- BeB2CN4 (space group P1): rev-vdW-DF2 magnetization M 0.0 μ_B/atom
- La2Si2O7 (space group Pnma): r2SCAN meta-GGA magnetization M 0.0 μ_B/atom
- W2VCa2Rb3O12 (space group C2/c): r2SCAN meta-GGA magnetization M 0.0 μ_B/atom
- Hg3CaBrF (space group P4/nmm): r2SCAN meta-GGA magnetization M 0.0 μ_B/atom
- Li4B3C5 (space group Cmm2): r2SCAN meta-GGA magnetization M 0.0 μ_B/atom
- Cd3TeO6 (space group R-3): HSE06 hybrid DFT magnetization M 0.0 μ_B/atom
- Al2Ti6O (space group P-3m1): r2SCAN meta-GGA magnetization M 0.0 μ_B/atom
- Al3Co2Mn (space group P4/mmm): r2SCAN meta-GGA magnetization M 0.0 μ_B/atom
- VTiC2 (space group R-3m): DFT (PBEsol) magnetization M 0.0 μ_B/atom
- Li5B3C11F2 (space group P3): HSE06 hybrid DFT magnetization M 0.0 μ_B/atom
- FeCuO2 (space group I-42d): r2SCAN+U magnetization M 0.0 μ_B/atom; vs experimental value: FeCuO2 (delafossite, rhombohedral, R-3m): saturation moment per atom 1.25 μB (powder, in a saturating field, 8 K, pulsed-field magnetization)
- KBOF3 (space group P-1): r2SCAN+rVV10 magnetization M 0.0 μ_B/atom
- Ga3FeAs4 (space group P-4m2): r2SCAN meta-GGA magnetization M 0.0 μ_B/atom
- ordered Na0.2Li0.8F (space group Cmc2_1): r2SCAN meta-GGA magnetization M 0.0 μ_B/atom
- ThYB5 (space group P2_1/c): r2SCAN meta-GGA magnetization M 0.0 μ_B/atom
- GaGe2SbTe6 (space group P-31c): r2SCAN+rVV10 magnetization M 0.0 μ_B/atom
- TbY3O6 (space group Ia-3): HSE06 hybrid DFT (remark: 4f moments left out) magnetization M 0.0 μ_B/atom
- Mo3Hf2Si (space group R-3m): r2SCAN meta-GGA magnetization M 0.0 μ_B/atom
- GaNi3Te2 (space group R3m): r2SCAN+rVV10 magnetization M 0.0 μ_B/atom
- GaCsP (space group P4_2/mcm): r2SCAN meta-GGA magnetization M 0.0 μ_B/atom
- Al2InSb3 (space group P-4m2): r2SCAN+rVV10 magnetization M 0.0 μ_B/atom
- La2CaTe4 (space group I-42d): r2SCAN+rVV10 magnetization M 0.0 μ_B/atom
- RhSc6N4 (space group I4/mmm): r2SCAN meta-GGA magnetization M 0.0 μ_B/atom
- Mg2GaO5B (space group C2/c): r2SCAN meta-GGA magnetization M 0.0 μ_B/atom